DFT results

crystal	symmetry	case	method	volume [Å³ per atom]	experiment
cesium lead tribromide	R-3c	+1.5% isotropic strain within the (0001) plane	DFT (PBEsol)	39.7	unstrained CsPbBr3 (Pnma): volume = 39.83 Å³/atom (diffraction)